InBNP [P3m1]
functional: PET-OMat-S (machine-learned potential)
bulk modulus B_0: 122 GPa

Hf5TiN6 [P4/mmm], uniaxially strained by -1% along [100]
functional: PET-OMAD-S (machine-learned potential)
ΔE vs. the undeformed cell: 1.261 meV per atom
σ_uniaxial (tensile > 0): -3.626 GPa

cubic SrHfO3 [Pm-3m]
functional: TPSS
average volume per atom: 14.1 Å³/atom

Hf2ZrTiO8 [P-4m2]
functional: DFT-LDA
average volume per atom: 13.0 Å³/atom

Ge2N2O [Cmc21], +1% biaxial strain parallel to (001)
functional: DFT (PBE)
m_e*: 0.31 m0

CuPt-ordered InAs0.5Sb0.5 [R3m]
functional: PBE+rVV10L
average volume per atom: 32.5 Å³/atom

Ti4Co5Ni [P4/mmm], -0.5% biaxial strain parallel to (110)
functional: DFT (PBEsol)
spin polarization P close to the Fermi level: -13.47 %
ΔE vs. the undeformed cell: 0.646 meV per atom
average in-plane stress (tensile positive): -1.834 GPa

monoclinic AlNbO4
functional: PW91
remark: doubtful
m_e*: 1.33 m0

zinc blende BP [F-43m]
functional: rev-vdW-DF2
VRH shear modulus G: 162.5 GPa
VRH Young's modulus: 366.6 GPa
elastic constant C11: 340.9 GPa
elastic constant C12: 75.84 GPa
elastic constant C44: 186.3 GPa
experimental value: shear modulus = 136 GPa, Young's modulus = 324 GPa, C11 = 315 GPa (293 K), C12 = 100 GPa (zincblende, 298 K, Brillouin scattering), C44 = 190 GPa (single crystal, picosecond interferometry at room temperature)

Sr2ZrSnO6 [I4/m], +1.5% biaxial strain parallel to (001)
functional: DFT (r2SCAN)
m_e*: 0.52 m0

ZrMoTe4 [P2/m]
functional: DFT-LDA
remark: doubtful: it includes the strain energy of another functional's geometry
ΔE_f: -0.41 eV/atom

RuCoSi4 [R-3m]
functional: DFT (PBE)
remark: doubtful: it includes the strain energy of another functional's geometry
ΔE_f: -0.35 eV/atom

FeCo7 [P4/mmm], +2.25% [110]/[001] shear strain
functional: DFT (PBE)
calculated band gap: 0.00 eV

cinnabar-type HgTe, pressurized to 1 GPa
functional: PW91
average volume per atom: 29.1 Å³/atom
experimental value: HgTe (F-43m) at ambient pressure: volume = 33.50 Å³/atom (diffraction)

GdCo2Sn4 [Pnma]
functional: PBE+U
average volume per atom: 20.2 Å³/atom

Cs6OCl4 [R-3c], +2% biaxial strain parallel to (0001)
functional: MACE-MPA-0 (machine-learned potential)
ΔE vs. the undeformed cell: 2.408 meV per atom
average in-plane stress (tensile positive): 0.460 GPa

CoGe2TeO6 [Fm-3m]
functional: DFT (PBEsol)
remark: doubtful: it includes the strain energy of another functional's geometry
ΔE_f: -0.69 eV/atom

Ge5SiN8 [Pm], -1% biaxial strain in the (100) plane
functional: DFT (PBEsol)
m_e*: 0.30 m0

wurtzite CdTe
functional: DFT (PBE)
lowest zone-center optical phonon frequency (negative if imaginary): 24.75 cm-1

TiO2-II [Pbcn]
functional: hybrid DFT (HSE06)
calculated direct gap E_g,dir: 4.178 eV
experimental value: TiO2 (anatase, I41/amd): smallest direct gap = 3.98 eV (experiment quoted from earlier work)

TaSbS5 [I4mm]
functional: DFT (PBEsol)
remark: doubtful: it relaxed to a cell whose proportions differ from the given one's by over 8%
average volume per atom: 31.9 Å³/atom

InAuO [P-42m], pressurized to 2 GPa
functional: DFT (PBEsol)
average volume per atom: 19.1 Å³/atom

ordered Zr0.5Ti0.5O2 [P-3m1]
functional: DFT (PBEsol)
mass density: 2.075 g/cc
lattice parameter a: 6.107 Å
c: 20.13 Å
average distance from the Zr site to its 4 nearest neighbors: 1.937 Å
experimental value: Zr0.5Ti0.5O2 (orthorhombic, Pbcn): density = 5.15 g/cm³ (theoretical density from unit cell)

GeBiSbTe4 [P2], -1.2% biaxial strain parallel to (001)
functional: DFT (PBE)
average volume per atom: 33.5 Å³/atom